First-principles data

compound & symmetry & case & theory & result & experiment \\
\hline
ordered Zn$_{0.5}$Hg$_{0.5}$S$_{0.25}$Se$_{0.75}$ & P3m1 & +1.6% biaxial strain in the (0001) plane & PBEsol & atomic volume 25.2 Å3/atom & - \\
HfVSi & P4/nmm & - & PBEsol & atomic volume 15.7 Å3/atom & - \\
Cs$_2$NaVI$_6$ & P$\bar{3}$m1 & +4.5% shear strain between [1-100] and [0001] & r2SCAN & average nearest-neighbour interatomic distance 3.063 Å; smallest first-neighbour distance of sodium 3.082 Å; longest Na–neighbour distance in the first coordination sphere 3.117 Å & - \\
La$_2$NiSi$_3$ & P$\bar{6}$2m & - & PET-OMat-S (machine-learned potential) & ΔE$_f$ -0.64 eV atom⁻¹ & - \\
Na$_2$BeGeAs$_2$ & P3m1 & - & PBEsol & optical constant k at λ = 193 nm 2.289 & - \\
Cu$_5$Au$_2$Al & I4/mmm & on the lattice of Cu5Zn2Al & MACE-MPA-0 (machine-learned potential) & C44 84.86 GPa; Poisson's ratio from the Hill-averaged bulk and shear moduli 0.367; longitudinal sound speed in the polycrystalline material 4.825 km/s; v$_t$ (polycrystal) 2.209 km/s; Debye temperature from elastic constants 317.4 K & - \\
Li$_2$CdSiSe$_3$Te & Cm & - & PBEsol & ΔE$_f$ -0.71 eV atom⁻¹ & - \\
tetragonal strontium hafnate & I4/mcm & +1.5% uniaxial strain along [110] & PBEsol & strain-induced change in total energy 2.394 meV per atom; σ$_{uniaxial}$ (tensile > 0) 3.993 GPa & - \\
Cr$_2$TaMoC$_4$ & Pmm2 & +0.75% uniaxial strain along [010] & LDA & density of states within about 0.2 eV of the Fermi energy 0.483 states/eV per atom & - \\
TaIrCo$_4$ & F$\bar{4}$3m & -1.5% biaxial strain in the (001) plane & PBEsol & calculated electronic band gap 0.00 eV & - \\
SiS2 & C2/m & - & PET-OMat-S+D3(BJ) (machine-learned potential) & ΔE$_f$ -0.59 eV atom⁻¹ & SiS2 (Ibam): formation enthalpy = -250 kJ/mol (298 K, thermochemical tables) \\
Ru2RhAgAl6 & Amm2 & - & r2SCAN+rVV10 & atomic volume 14.0 Å3/atom & - \\